Computed values

Ca1 S1 (P63/mmc, No. 194) (uniaxial strain ε = -0.5% along [11-20]) was studied in r²SCAN, where its lattice constant c equals 6.911 Å, its density equals 2.556 g/cm³, its mean distance to the nearest neighbour equals 2.863 Å, its shortest distance from S to its first shell of neighbours equals 2.863 Å, its longest distance from S to its first shell of neighbours equals 2.868 Å and its mean transverse strain equals 0.111 %. In experiments on unstrained Ca1 S1 (oldhamite, cubic, Fm-3m), the density is 2.58 g/cm³. Cd1 Ge1 Se4 Zn1 (I-4, No. 82) (uniaxial strain ε = +1.2% along [100]) was studied in r²SCAN, where its lattice constant c equals 11.72 Å, its density equals 5.217 g/cm³, its mean distance to the nearest neighbour equals 2.436 Å, its shortest distance from Se to its first shell of neighbours equals 2.383 Å, its longest distance from Se to its first shell of neighbours equals 2.644 Å and its mean transverse strain equals -0.485 %. Co4 P4 S3 Se1 (R3, No. 146) (-1.2% (10-10) biaxial strain) was studied in r²SCAN, where its lattice constant c equals 9.299 Å, its density equals 5.583 g/cm³, its mean distance to the nearest neighbour equals 2.190 Å, its shortest distance from Co to its first shell of neighbours equals 2.201 Å, its longest distance from Co to its first shell of neighbours equals 2.330 Å and its strain normal to the (10-10) plane equals 0.540 %. Within PBEsol, As2 Cl3 F5 Rb2 (P1, No. 1) (remark: doubtful) is found to have a lattice constant c of 8.210 Å and a mean distance from F to its nearest neighbour of 1.788 Å. Al2 S1 Si1 (I-42d, No. 122) (uniaxial strain ε = +1% along [100]) was studied in r²SCAN, where its lattice constant c equals 11.22 Å, its density equals 2.189 g/cm³, its mean distance to the nearest neighbour equals 2.408 Å, its shortest distance from S to its first shell of neighbours equals 2.420 Å, its longest distance from S to its first shell of neighbours equals 2.426 Å and its mean transverse strain equals -0.344 %. D019 Fe3Ga (P63/mmc, No. 194) (+1.6% (10-10) biaxial strain) was studied in PBEsol, where its lattice constant c equals 4.178 Å, its density equals 8.371 g/cm³, its mean distance to the nearest neighbour equals 2.456 Å, its shortest distance from Fe to its first shell of neighbours equals 2.431 Å, its longest distance from Fe to its first shell of neighbours equals 2.696 Å and its strain normal to the (10-10) plane equals -1.272 %. cooperite (PtS) (-4.5% (100) biaxial strain) was studied in r²SCAN, where its lattice constant c equals 5.835 Å, its density equals 10.63 g/cm³, its mean distance to the nearest neighbour equals 2.265 Å, its shortest distance from Pt to its first shell of neighbours equals 2.253 Å, its longest distance from Pt to its first shell of neighbours equals 2.300 Å and its strain normal to the (100) plane equals 4.155 %. Experiment gives unstrained PtS (P42/mmc) a = 3.47, c = 6.11 Å (X-ray powder diffraction) and a density of 10.04 g/cm³ (298 K). Within rVV10, Cl1 La1 (C2/m, No. 12) (remark: doubtful) is found to have a lattice constant c of 9.597 Å. Cl6 K1 Mg1 P1 (P312, No. 149) (+2.4% (10-10) biaxial strain) was studied in r²SCAN, where its lattice constant c equals 7.120 Å, its density equals 2.015 g/cm³, its mean distance to the nearest neighbour equals 2.483 Å, its shortest distance from P to its first shell of neighbours equals 2.306 Å, its longest distance from P to its first shell of neighbours equals 2.580 Å and its strain normal to the (10-10) plane equals -1.758 %. Within r²SCAN, Mg2 N4 Si1 Sn1 (I-42m, No. 121) (uniaxial strain ε = -4.5% along [100]) is found to have a lattice constant c of 9.595 Å, a density of 4.371 g/cm³, a mean distance to the nearest neighbour of 1.876 Å, a shortest distance from Sn to its first shell of neighbours of 2.079 Å, a longest distance from Sn to its first shell of neighbours of 2.079 Å and a mean transverse strain of 1.813 %. Be2 Se1 Te1 (I-42d, No. 122) (+2.25% (100) biaxial strain) was studied in r²SCAN, where its lattice constant c equals 11.06 Å, its density equals 4.585 g/cm³, its mean distance to the nearest neighbour equals 2.323 Å, its shortest distance from Te to its first shell of neighbours equals 2.450 Å, its longest distance from Te to its first shell of neighbours equals 2.457 Å and its strain normal to the (100) plane equals -1.764 %. Sr3Ag2Mg2P4 (P-3m1) (-1% biaxial strain in the (10-10) plane) was studied in r²SCAN, where its lattice constant c equals 15.42 Å, its density equals 4.271 g/cm³, its mean distance to the nearest neighbour equals 2.727 Å, its shortest distance from Sr to its first shell of neighbours equals 3.136 Å, its longest distance from Sr to its first shell of neighbours equals 3.665 Å and its strain normal to the (10-10) plane equals 0.545 %. 2H-YCuO2 (P63/mmc, No. 194) (-1.6% (10-10) biaxial strain) was studied in r²SCAN, where its lattice constant c equals 11.19 Å, its density equals 5.085 g/cm³, its mean distance to the nearest neighbour equals 1.914 Å, its shortest distance from Y to its first shell of neighbours equals 2.261 Å, its longest distance from Y to its first shell of neighbours equals 2.283 Å and its strain normal to the (10-10) plane equals 1.367 %. Experiment gives unstrained YCuO2 (P63/mmc) a = 3.522, c = 11.42 Å (powder). Ba3SrGa4Si4 (P-6m2) was studied in PBEsol, where its lattice constant c equals 4.946 Å, its density equals 4.889 g/cm³ and its mean distance to the nearest neighbour equals 2.768 Å. Within HSE06, O1 Zn1 (-1.2% (10-10) biaxial strain) is found to have a lattice constant c of 5.161 Å, a density of 5.722 g/cm³, a mean distance to the nearest neighbour of 1.971 Å, a shortest distance from Zn to its first shell of neighbours of 1.971 Å, a longest distance from Zn to its first shell of neighbours of 1.980 Å and a strain normal to the (10-10) plane of 1.281 %. In experiments on unstrained O1 Zn1 (P63mc), a = 3.25, c = 5.204 Å (bulk) and the density is 5.61 g/cm³ (bulk). Cr1 Rb1 S2 (R3m, No. 160) (+1% (10-10) biaxial strain) was studied in HSE06, where its lattice constant c equals 22.54 Å, its density equals 3.815 g/cm³, its mean distance to the nearest neighbour equals 2.655 Å, its shortest distance from S to its first shell of neighbours equals 2.455 Å, its longest distance from S to its first shell of neighbours equals 2.472 Å and its strain normal to the (10-10) plane equals -0.544 %. Within r²SCAN, C1 Ge1 Si10 (P3m1, No. 156) (-0.75% (11-20) biaxial strain) is found to have a lattice constant c of 18.31 Å, a density of 2.727 g/cm³, a mean distance to the nearest neighbour of 2.236 Å, a shortest distance from C to its first shell of neighbours of 1.904 Å, a longest distance from C to its first shell of neighbours of 1.904 Å and a strain normal to the (11-20) plane of 0.494 %. Within HSE06, Cd1 In2 O6 Zn2 (R3m, No. 160) (-3% (11-20) biaxial strain) is found to have a lattice constant c of 41.88 Å, a density of 6.546 g/cm³, a mean distance to the nearest neighbour of 2.016 Å, a shortest distance from O to its first shell of neighbours of 1.914 Å, a longest distance from O to its first shell of neighbours of 2.161 Å and a strain normal to the (11-20) plane of 3.545 %. Within r²SCAN, macedonite (PbTiO3) (+1.5% (110) biaxial strain) (remark: doubtful: two programs disagree under PBEsol) is found to have a lattice constant c of 4.422 Å. Experiment gives unstrained PbTiO3 (tetragonal, P4mm) a = 3.902, c = 4.147 Å. Within PBEsol, Mn3 Pt2 (P4/mmm, No. 123) (uniaxial strain ε = -2% along [100]) (remark: not the ground state; doubtful) is found to have a lattice constant c of 17.55 Å, a density of 13.65 g/cm³, a mean distance to the nearest neighbour of 2.608 Å, a shortest distance from Pt to its first shell of neighbours of 2.659 Å, a longest distance from Pt to its first shell of neighbours of 2.791 Å and a mean transverse strain of 0.622 %. Within r²SCAN, Se3 W1 (Pbcm, No. 57) (remark: doubtful: two programs disagree under PBEsol) is found to have a lattice constant c of 7.838 Å. Within r²SCAN, Al1 In1 O3 (R3m, No. 160) (-1.2% (11-20) biaxial strain) is found to have a lattice constant c of 17.73 Å, a density of 5.859 g/cm³, a mean distance to the nearest neighbour of 1.920 Å, a shortest distance from O to its first shell of neighbours of 1.862 Å, a longest distance from O to its first shell of neighbours of 1.877 Å and a strain normal to the (11-20) plane of 1.184 %. S2 Sb2 Sn1 Te2 (R3m, No. 160) (uniaxial strain ε = +2.4% along [1-100]) was studied in r2SCAN+rVV10, where its lattice constant c equals 39.58 Å, its density equals 5.661 g/cm³, its mean distance to the nearest neighbour equals 2.814 Å, its shortest distance from Sn to its first shell of neighbours equals 2.920 Å, its longest distance from Sn to its first shell of neighbours equals 3.298 Å and its mean transverse strain equals -0.705 %. Within r²SCAN, HfZrGe2O8 (I-4m2) (-0.8% biaxial strain in the (100) plane) is found to have a lattice constant c of 6.216 Å, a density of 6.499 g/cm³, a mean distance to the nearest neighbour of 1.797 Å, a shortest distance from Ge to its first shell of neighbours of 1.735 Å, a longest distance from Ge to its first shell of neighbours of 1.737 Å and a strain normal to the (100) plane of 0.487 %. Within r²SCAN, Al5 As4 In2 P3 (R3m, No. 160) (remark: doubtful) is found to have a lattice constant c of 69.32 Å. Within r²SCAN, Cu2CdSnTe4 (I-42m) (+1.5% uniaxial strain along [100]) is found to have a lattice constant c of 12.30 Å, a density of 5.939 g/cm³, a mean distance to the nearest neighbour of 2.648 Å, a shortest distance from Cu to its first shell of neighbours of 2.589 Å, a longest distance from Cu to its first shell of neighbours of 2.590 Å and a mean transverse strain of -0.555 %. In the lab, unstrained Cu2CdSnTe4 (tetragonal, I-42m) shows a = 6.198, c = 12.256 Å and a density of 6.1318 g/cm³ (calculated from lattice parameters, X-ray diffraction). Within r²SCAN, NiAs-type SnCu (P63/mmc) (+1.2% biaxial strain in the (10-10) plane) is found to have a lattice constant c of 5.073 Å, a density of 8.048 g/cm³, a mean distance to the nearest neighbour of 2.619 Å, a shortest distance from Sn to its first shell of neighbours of 2.702 Å, a longest distance from Sn to its first shell of neighbours of 2.706 Å and a strain normal to the (10-10) plane of -1.233 %. In experiments on unstrained SnCu (NiAs type, P63/mmc), a = 4.19, c = 5.08 Å. Within r²SCAN, rhombohedral Al4C3 (R-3m, No. 166) (uniaxial strain ε = +1% along [11-20]) is found to have a lattice constant c of 24.90 Å, a density of 2.971 g/cm³, a mean distance to the nearest neighbour of 1.961 Å, a shortest distance from Al to its first shell of neighbours of 1.914 Å, a longest distance from Al to its first shell of neighbours of 2.181 Å and a mean transverse strain of -0.210 %. Measurements on unstrained Al4C3 (D71, R-3m) find a = 3.33, c = 24.94 Å. Measurements on unstrained Al4C3 (hexagonal, R-3m) find a density of 2.95 g/cm³ (298 K). Within r²SCAN, Cd1 Mg1 S3 Zn1 (R3m, No. 160) (uniaxial strain ε = +1% along [11-20]) is found to have a lattice constant c of 29.40 Å, a density of 3.656 g/cm³, a mean distance to the nearest neighbour of 2.410 Å, a shortest distance from Cd to its first shell of neighbours of 2.510 Å, a longest distance from Cd to its first shell of neighbours of 2.540 Å and a mean transverse strain of -0.333 %. rhombohedral LaGaO3 (R-3c, No. 167) (uniaxial strain ε = +1.2% along [1-100]) was studied in r²SCAN, where its lattice constant c equals 13.32 Å, its density equals 7.194 g/cm³, its mean distance to the nearest neighbour equals 2.067 Å, its shortest distance from La to its first shell of neighbours equals 2.431 Å, its longest distance from La to its first shell of neighbours equals 2.435 Å and its mean transverse strain equals -0.353 %. In the lab, unstrained LaGaO3 (high-temperature, LaAlO3 type, R-3c) shows a = 5.579, c = 13.54 Å (high-temperature phase, hexagonal axes). In the lab, unstrained LaGaO3 (perovskite, Pnma) shows a density of 7.208 g/cm³ (from unit-cell volume). Within HSE06, Bi1 F6 Ga1 (R-3, No. 148) (+1% (11-20) biaxial strain) is found to have a lattice constant c of 14.53 Å, a density of 4.846 g/cm³, a mean distance to the nearest neighbour of 1.944 Å, a shortest distance from Bi to its first shell of neighbours of 2.266 Å, a longest distance from Bi to its first shell of neighbours of 2.269 Å and a strain normal to the (11-20) plane of 0.038 %. MoGeO2 (R-3m) (-2% uniaxial strain along [11-20]) was studied in r²SCAN, where its lattice constant c equals 20.77 Å, its density equals 7.151 g/cm³, its mean distance to the nearest neighbour equals 2.104 Å, its shortest distance from O to its first shell of neighbours equals 2.101 Å, its longest distance from O to its first shell of neighbours equals 2.112 Å and its mean transverse strain equals 0.489 %.